First-principles data

Task: estimate the r²SCAN result for Pt19Ag6Au5B4 (P31m).
Answer: density 17.45 g/cm³, energy above competing phases 37 meV/atom, cohesive energy 5.04 eV/atom and states at Fermi level 0.37 per eV per atom

Q: What does optB86b-vdW give for Pt14Te25 (No. 143)?
A: The magnetic moment is 0.00 μB/atom.

Task: estimate the r2SCAN+rVV10 result for Ge9Se16F4 (No. 82).
Answer: magnetic moment 0.00 μB/atom

Q: What does r2SCAN+U give for Ti6Mg2Ba2Li6O19 (No. 148)?
A: The bulk modulus is 116 GPa.

Task: estimate the r²SCAN result for AlBe2Zn2LiS6 (No. 33).
Answer: bulk modulus 74 GPa

Q: What does GW (G₀W₀@r2SCAN) give for SiC (No. 62)?
A: The computed band gap is 3.67 eV.
Experiment gives SiC (phase not stated) a band gap of 3.05 eV (one of several polytypes).

Task: estimate the r²SCAN result for the (10-14) surface of Mg13InTe7Se7 (R3) (remark: may be polar).
Answer: surface energy 0.55 J/m2

Q: What does a fit to the RPA's screening (on r2SCAN's bands) give for WBeO4 (No. 223)?
A: The inverse range of the screening is 1.13 Å⁻¹.

Task: estimate the r²SCAN result for the (221) surface of BiRuS (P213).
Answer: surface energy 0.77 J/m2

Task: estimate the r²SCAN result for Ni8P8H (No. 1) (NM calculation).
Answer: volume 12.0 Å³/atom

Q: What does r²SCAN give for WV5O12 (No. 65)?
A: The computed band gap is 0.00 eV.

Task: estimate the HSE result for BiAsO4 (No. 11).
Answer: magnetic moment 0.00 μB/atom

Q: What does r²SCAN give for Ca3Pd15Bi2 (P-6m2)?
A: The shear modulus is 35 GPa and the Young's modulus is 96 GPa.

Q: What does r²SCAN give for the (10-10) surface of W3TaC4 (No. 187)?
A: The surface energy is 3.51 J/m2.

Task: estimate the r²SCAN result for KPt2Ge (I4/mcm).
Answer: magnetic moment 0.00 μB/atom

Q: What does r²SCAN give for ordered Hf0.5Ti0.5O2 (No. 119)?
A: The formation energy is -3.53 eV/atom.
Experimentally, HfTiO4 (orthorhombic alpha-PbO2 type, disordered, Pbcn) has a formation enthalpy of -2034 kJ/mol, or -3.513 eV/atom (powder, 298 K, oxide-melt solution calorimetry with tabulated oxide enthalpies).

Q: What does r²SCAN give for ordered Ba0.875Sr2Ca0.125Fe2N4 (No. 1)?
A: The shear modulus is 21 GPa and the Young's modulus is 56 GPa.

Q: What does r²SCAN give for Ni7Sc2 (No. 166)?
A: The shear modulus is 76 GPa and the Young's modulus is 199 GPa.

Q: What does r2SCAN+rVV10 give for SnTi2Pb3O12 (No. 2)?
A: The magnetic moment is 0.00 μB/atom.

Q: What does r²SCAN give for Cu23O12 (No. 164)?
A: The shear modulus is 6 GPa and the Young's modulus is 17 GPa.

Q: What does r²SCAN give for the (30-31) surface of Ti3Si (P63/mmc)?
A: The work function is 4.05 eV.

Q: What does r2SCAN+rVV10 give for Ge3SeS2 (No. 62)?
A: The states at Fermi level is 0.007 per eV per atom.

Q: What does r²SCAN give for the (001) surface of Rb2Hf2O5 (C2/m)?
A: The surface energy is 0.37 J/m2.

Q: What does r2SCANh give for BiSn16Zn16As8P23 (No. 3)?
A: The volume is 23.4 Å³/atom.

Q: What does HSE give for LiGdAg3Ir3S8O32 (No. 5)?
A: The computed least direct gap is 3.61 eV.

Task: estimate the r²SCAN result for the (101) surface of IrZr (No. 62).
Answer: surface energy 1.93 J/m2

Q: What does GGA-PBEsol give for AlLuO3 (No. 62)?
A: The computed least direct gap is 5.84 eV.

Q: What does r2SCAN+rVV10 give for the (013) surface of AlCrSb2 (No. 44)?
A: The surface energy is 0.92 J/m2.

Task: estimate the HSEsol result for ZrCaLi2F8 (No. 82).
Answer: formation energy -3.76 eV/atom

Task: estimate the r²SCAN result for Ti5C4N (No. 12).
Answer: density 5.01 g/cm³, energy above competing phases 1 meV/atom, cohesive energy 7.07 eV/atom and states at Fermi level 0.19 per eV per atom

Q: What does r2SCAN+rVV10 give for ordered Ge0.5Si0.5 (No. 187)?
A: The shear modulus is 62 GPa and the Young's modulus is 150 GPa.

Task: estimate the r²SCAN result for CrB-type PtHf.
Answer: bulk modulus 190 GPa